Simulation summary

lithium metatantalate in Pnma, no. 62 was studied in GGA-PBE, where its lattice parameter a equals 5.115 angstrom, its b equals 8.851 angstrom, its lattice constant c equals 4.742 angstrom, its ρ_calc equals 7.297 g/cm3, its average nearest-neighbor distance equals 1.951 angstrom and its shortest distance between tantalum and a neighbouring atom equals 1.919 angstrom. As measured, LiTaO3 (trigonal (3m), R3c) has a density of 7.46 g/cm³ (single crystal).

Within DFT-LDA, pyrite-type germanium oxide (keeping the RuO2 lattice) is found to have a ν (Hill average) of 0.223, a polycrystalline longitudinal sound velocity of 7.691 km s⁻¹, a transverse wave speed cT in a polycrystalline solid of 4.591 km s⁻¹ and a Debye temperature from elastic constants of 722.7 K. In experiments on unstrained GeO2 (amorphous), the Poisson's ratio is 0.21 and the Debye temperature is 307 K (from elastic constants, sound velocities). In experiments on unstrained GeO2 (rutile, P42/mnm), the longitudinal speed of sound is 8.56 km/s (293 K, Hill average of single-crystal elastic constants, ultrasonic pulse) and the transverse speed of sound is 4.85 km/s (polycrystal).

Within r²SCAN, SrCaHfPbO6 in F-43m, no. 216 is found to have a computed bandgap energy of 3.3 eV.

Within r²SCAN, Ti2NbCN2 in I4mm (on the lattice of Hf2NbCN2) is found to have a N(E) within ~0.2 eV of EF of 0.376 states/eV per atom.

NaSr2LaTi4O12 in P-42m, no. 111 (+0.8% isotropic strain within the (001) plane) was studied in GGA-PBE, where its εzz (z normal to the (001) plane) equals -0.552 %.

Within MACE-MPA-0 (machine-learned potential), Ge5Si9 in R3m, no. 160 (+3% isotropic strain within the (10-10) plane) is found to have a V/N of 22 A^3/atom.

tetragonal barium titanium oxide in P4mm, no. 99 (-3% isotropic strain within the (100) plane) was studied in LAK, where its directional harmonic mean hole mass ⟨1/mh*⟩⁻¹ equals 1.181 mₑ, its strain energy Es equals 19.88 meV atom⁻¹ and its mean in-plane stress (negative in compression) equals -8.065 GPa.

Within PW91, GaAl2AsSb2 in Imm2, no. 44 (remark: doubtful) is found to have a conduction-band effective mass of 0.06 mₑ.

Within PET-OMat-S+D3(BJ) (machine-learned potential), high-temperature clinoenstatite (magnesium metasilicate) in C2/c, no. 15 is found to have a V/N of 11 A^3/atom. Measurements on MgSiO3 (Pbca) find a volume of 10.41 Å³/atom (diffraction).

Hf3Zr4C2N5 in I4mm, no. 107 was studied in PET-MAD-S 1.6 (machine-learned potential), where its V/N equals 12 A^3/atom.

Within GGA-PBEsol, layered lithium nickel dioxide in R-3m, no. 166 is found to have a magnetic moment of 0.2 Bohr magnetons per atom.

Within GGA-PBEsol, gray antimony (Sb) is found to have a V/N of 30 A^3/atom. Measurements on it find a volume of 30.20 Å³/atom (diffraction).

Mg2CdZnSe4 in P4/mmm, no. 123 was studied in LAK (remark: doubtful), where its N(E) within ~0.2 eV of EF equals 0.043 states/eV per atom.

Within EAM (force field), Mo3Ni in Pm-3m, no. 221 is found to have a G_Hill of 29.95 GPa, a VRH Young's modulus of 82.08 GPa, a single-crystal elastic constant C11 of 118.6 GPa, a single-crystal elastic constant C12 of 99.12 GPa, a single-crystal elastic constant C44 of 60.68 GPa and a ν (Hill average) of 0.370.

Within GGA-PBEsol, H-phase Ti2CS is found to have an E_form of -1.4 eV per atom.

ZnSiN2 in R3m was studied in PET-MAD-S 1.6 (machine-learned potential), where its E_form equals -0.7 eV per atom.